DFT results

GaAl2N3 (#44), fixed ScAl2N3 cell / HSE / calculated E_g^dir: 3.880 eV [lab value: GaAl2N3 (alloy, P63mc): band gap = 4.87 eV (film, optical transmittance and reflectance)]
BaSrWAlO6 (F-43m) / PET-MAD-S 1.6 (machine-learned potential) / bulk modulus: 180 GPa
BaCuGe2 (#166) / WC / calculated band gap: 0.00 eV
magnesium germanium nitride (#166) / PET-MAD-S 1.6 (machine-learned potential) (remark: doubtful: the cell is unstable against strain in DFT) / elastic stiffness constant C44: 2.47 GPa / VRH Poisson's ratio: 0.364
NaRuF6 (#149) / LDA (remark: doubtful) / hole effective mass m_h* harmonically averaged over directions: 5.738 m_0
Sn5GeSi3C (#8) / HSE / mean density of states in a window of roughly ±0.2 eV centred on E_F: 0.027 states/eV per atom
CdZn3Se3Te (Cm) / MN12-SX / calculated band gap: 1.24 eV
KLiAgVTe4 (I-4) / SCAN+rVV10 / volume: 31.8 A^3/atom
MgAu2GeS2Se2 (#5) / GGA-PBEsol / volume: 23.2 A^3/atom
GeSi6C7 (I-4m2) / PET-OMAD-S (machine-learned potential) (remark: without LO-TO splitting) / top zone-centre optical mode: 900 cm^-1
orthorhombic BaNi2P4 / PET-OMat-S (machine-learned potential) (remark: doubtful) / volume: 17.8 A^3/atom
In4Al2N5P (P3m1) / optB88-vdW / calculated band gap: 0.00 eV
CoIrPt8 (#83) / SevenNet-0 (machine-learned potential) / polycrystalline transverse sound velocity: 1.544 km s⁻¹ / Debye characteristic temperature from elastic data: 210.0 K
B2 PdAl, +2.4% biaxial strain in (001), no Poisson relaxation / SG4 / lowest zone-center optical phonon frequency (negative if imaginary): 212.1 cm^-1
TiNiSb (#129) / SevenNet-l3i5 (machine-learned potential) / Voigt–Reuss–Hill shear modulus: 34.10 GPa / Young's modulus (Voigt–Reuss–Hill average): 93.65 GPa / elastic stiffness constant C11: 138.1 GPa / elastic stiffness constant C12: 90.70 GPa / elastic stiffness constant C13: 115.7 GPa / elastic stiffness constant C33: 263.6 GPa
NaIn2GaI4 (#10) / HSE / calculated band gap: 1.87 eV